crystal  symmetry  system  theory  remark  result  expt.
In2AsSb  P3m1  (11-20) surface, 9.1 Å film  HSEsol  -  calculated band-gap energy 1.37 eV  InAs0.50Sb0.50 (alloy, zinc blende, F-43m): band gap 0.11 eV (film, 5 K, magneto-infrared transmission)
TiP-type HfAs (11-20) surface  P6_3/mmc  5.6 Å film  DFT-r2SCAN  doubtful: it includes the strain energy of another functional's geometry  γ_surf 1.58 J/m^2  -